Computed values

crystal & space group & system & method & result & experiment \\
\hline
B1 zirconium nitride & - & -2.4% uniaxial strain along [001] & SevenNet-l3i5 (machine-learned potential) & lowest optical phonon at the zone centre (negative if imaginary) 450.9 cm⁻¹ & - \\
KInCu$_{2}$O$_{4}$ & Amm2 & - & SevenNet-0 (machine-learned potential) & volume 13.5 Å³/atom & - \\
ordered AlP$_{0.5}$As$_{0.5}$ & R3m & - & PW91 & formation energy -0.59 eV/atom & - \\
Sn4ZrGe3 & P3m1 & - & SevenNet-l3i5 (machine-learned potential) & shear modulus (Hill average) 9.40 GPa; Young's modulus (Hill average) 26.69 GPa; elastic constant C11 62.92 GPa; elastic constant C12 40.88 GPa; elastic constant C13 52.75 GPa; elastic constant C33 105.3 GPa & - \\
Hf$_{2}$TaNbN$_{4}$ & P$\bar{6}$m2 & P-6m2 order with 20% unlike pairs & TPSS & theoretical band gap 0.00 eV & - \\
alpha-calcium fluoride & - & +1% biaxial strain in the (001) plane & PET-OMat-S+D3(BJ) (machine-learned potential) & volume 13.9 Å³/atom & unstrained CaF2 (Fm-3m): volume 13.59 Å³/atom (diffraction) \\
ordered CuS$_{0.5}$Se$_{0.5}$ & P3m1 & -0.75% uniaxial strain along [0001] & PBEsol+SOC & density of states within about 0.4 eV of the Fermi level 0.353 states/eV per atom & - \\
MnNi & Amm2 & - & DFT-LDA & volume 10.4 Å³/atom & MnNi (P4/mmm): volume 11.89 Å³/atom (diffraction) \\